Simulation summary

1. FeNiSe (P-3m1): rev-vdW-DF2 net magnetization 0.90 μB/atom
2. Mn2Cr3GaS8 (R-3m): r²SCAN (remark: not the ground state) net magnetization 1.36 μB/atom
3. Fe7Sn (I4/mmm), -1% uniaxial strain along [001]: r²SCAN net magnetization 2.22 μB/atom
4. CrPt3 (P63/mmc), spins parallel: DFT-LDA net magnetization 0.57 μB/atom [observed: CrPt3 (Pm-3m): net moment 0.63 μB/atom (from the magnetisation, on an annealed alloy)]